DFT results

[r2SCAN] Be3P2 (Ia-3): hole conductivity effective mass (directional harmonic mean) = 0.267 mₑ
[PBEsol+D3(BJ)] trigonal ordered MgS0.875Se0.125 (P3m1, no. 156), uniaxial [0001] strain of +1%: hole conductivity effective mass (directional harmonic mean) = 0.690 mₑ
[PBEsol] monoclinic ordered Mg0.5Zn0.5O (Cm, no. 8), Cm site ordering, fraction of unlike pairs = 56%: formation enthalpy = -2.10 eV/atom
[LDA] orthorhombic KInOSe (Pmm2, no. 25), uniaxial [100] strain of +2.4%: mean density of states in a window of roughly ±0.2 eV centred on EF = 0.163 states/eV per atom, average electron speed at the Fermi level = 3.173 10⁵ m/s, ΔE vs. the undeformed cell = 3.434 meV atom⁻¹, uniaxial stress σ (positive in tension) = 1.855 GPa
[r2SCAN] trigonal PtPb4C4Sn (P3m1, no. 156): atomic volume = 19.6 Å³/atom
[PBEsol] orthorhombic CsCdI2Br (Pmmm, no. 47), uniaxial [010] strain of +1.2%: a-axis lattice constant = 4.326 Å, lattice parameter b = 5.526 Å, cell length c = 7.924 Å, crystal density = 5.077 g/cc, mean nearest-neighbor separation = 3.089 Å, minimum first-shell distance around Cs = 3.962 Å
[rev-vdW-DF2] Sn2CdO3 (Cmme): mean density of states in a window of roughly ±0.4 eV centred on EF = 0.180 states/eV per atom
[rigid-ion Morse (force field)] rutile GeO2 (P4_2/mnm, no. 136), biaxially strained by +0.5% in the (001) plane: ΔE vs. the undeformed cell = 0.721 meV atom⁻¹, avg. in-plane stress (+ = tension) = 2.429 GPa
[PBE+D3] orthorhombic KInCu2O4 (Amm2, no. 38): mean density of states in a window of roughly ±0.2 eV centred on EF = 0.321 states/eV per atom
[PBE+D3(BJ)] ilmenite-type MgGeO3 (R-3): calculated band gap = 3.46 eV; vs experiment: MgGeO3 (Pbca): optical gap = 5.68 eV (polycrystal, 295 K, diffuse reflectance)
[PBE+D3(BJ)] trigonal TiSSe (P3m1, no. 156), constrained to the ZrSSe lattice: calculated lowest direct band-gap energy E_dir = 0.262 eV
[LAK] tetragonal ordered Hf0.5Zr0.5S2 (I-4m2, no. 119): atomic volume = 24.8 Å³/atom